Simulation summary

Experimentally, CsBrF6 (R-3) has a volume of 17.48 Å³/atom (diffraction). According to HSE06, CsBrF6 in R-3m has a volume of 19.4 Å^3/atom.
At the PET-OMat-S (machine-learned potential) level, cubic As1 Ge3 V12 in Fm-3 shows a volume of 13.5 Å^3/atom.
According to SOGGA, tetragonal Al10 Nb1 Ru2 Ta1 Ti2 in I4/mmm has a volume of 15.1 Å^3/atom.
At the SG4 level, cubic Fe1 V2 W1 in Fm-3m shows a volume of 12.8 Å^3/atom.
At the MEAM (force field) level, rhombohedral Co3 Fe4 in R-3m shows a volume of 11.6 Å^3/atom.
According to MACE-MPA-0 (machine-learned potential), Ba4Sn3Ge9 in Cm has a volume of 27.1 Å^3/atom.
At the r2SCAN level, HfZrPt16 in C2/m shows a volume of 15.7 Å^3/atom.
At the vdW-DF-cx level, BaSrScTiO6 in F-43m shows a volume of 13.2 Å^3/atom.
At the PET-OMat-S (machine-learned potential) level, Ti9Al3C2N in P-3m1 shows a volume of 14.4 Å^3/atom.
At the r2SCAN level, Ti2Ru6B in Fm-3m shows a volume of 13.5 Å^3/atom.
At the EAM (force field) level, MgAg2Cu in I4/mmm shows a volume of 17.0 Å^3/atom.
At the PET-OMat-S (machine-learned potential) level, orthorhombic Ni3 Y2 in Cmce shows a volume of 17.5 Å^3/atom.